Simulation summary

Q: What does DFT-PBE give for M'-lutetium orthotantalate (P2/c)?
A: The electron band mass is 1.93 m₀.

Task: estimate the DFT (r2SCAN) result for antifluorite Mg2Sn (Fm-3m) (at 2 GPa) (remark: without LO-TO splitting).
Answer: top zone-centre optical mode 237 cm-1
In the lab, Mg2Sn (antifluorite, Fm-3m) at ambient pressure shows a highest zone-centre phonon of 221 cm⁻¹ (ceramic, 300 K, Raman spectroscopy).

Q: What does DFT-PBEsol give for triiron carbide (Pnma) (+1.5% biaxial strain in the (100) plane)?
A: The longest center-to-vertex distance in the Fe coordination polyhedron is 1.969 Å.

Task: estimate the GFN1-xTB (tight binding) result for face-centered cubic platinum.
Answer: C11 198.6 GPa, C12 188.8 GPa and C44 -15.35 GPa
As measured, it has a C11 of 346.7 GPa (fcc, 298 K), a C12 of 250.7 GPa (cubic, single crystal) and a C44 of 76.5 GPa (single crystal, 300 K).

Q: What does MS2 give for calcium titanium trioxide (Pm-3m) (on the lattice of CaZrO3) (remark: doubtful)?
A: The hole effective mass (harmonic mean over directions) is 1.344 m₀.

Task: estimate the DFT-PBE result for C8 Co3 Hf6 Ta1 (P6/mmm).
Answer: formation energy from the elements 0.0 eV/atom

Q: What does DFT (r2SCAN) give for Al1 Co1 Ru1 Sn1 (P4mm) (+1% biaxial strain in the (001) plane)?
A: The magnetization M is 0.1 Bohr magnetons per atom.

Q: What does DFT-PBE give for Ti (P6/mmm) (+3% biaxial strain in the (10-10) plane)?
A: The volume per atom is 18 Å3/atom.
Experimentally, unstrained Ti (P63/mmc) has a volume of 17.66 Å³/atom (diffraction).

Task: estimate the DFT-PBEsol result for Sc2Ti2O7 (C2/m) (+0.75% uniaxial strain along [100]) (remark: doubtful).
Answer: hole effective mass (harmonic mean over directions) 1.366 m₀

Q: What does DFT-PBE give for AgAsSe2 (R-3m) (at 2 GPa)?
A: The volume per atom is 21 Å3/atom.
Measurements on AgAsSe2 (R-3m) at ambient pressure find a volume of 22.54 Å³/atom (diffraction).

Task: estimate the DFT-PBE result for CrSi2-type tantalum digermanide.
Answer: electronic density of states near the Fermi level (within about 0.2 eV) 0.383 states/eV per atom

Q: What does DFT-PBE give for Cd3 S1 Se1 Te1 (P3m1)?
A: The lowest ω_opt(Γ) (< 0 if imaginary) is 29.99 cm-1.